Q: What does r2SCAN+U give for LiFeSO4F2 (#2) (element: Li)?
A: The energy above the convex hull with all lithium removed is 167 meV/atom.

Q: What does DFT (PBE) give for Os4Ta5 (#12)?
A: The atomic volume is 16.5 Å³ per atom.

Task: estimate the r2SCAN+rVV10 result for CrGeTe3 (R-3).
Answer: largest site-resolved magnetic moment 3.20 μ_B, volume magnetization μ_0M 0.25 T and FM stabilisation energy against the most favourable competing order 2 meV per magnetic atom
When CrGeTe3 (R-3) is measured, the ordered moment is 3 μB (layered van der Waals crystal, ferromagnetic, single crystal, for Cr, 10 K, magnetization) and the net moment is 0.6 μB/atom (roughly, at 2 K, by SQUID magnetometry, on a single crystal).

Q: What does hybrid DFT (HSE06) give for BeMgF4 (#141)?
A: The calculated bandgap energy is 10.35 eV.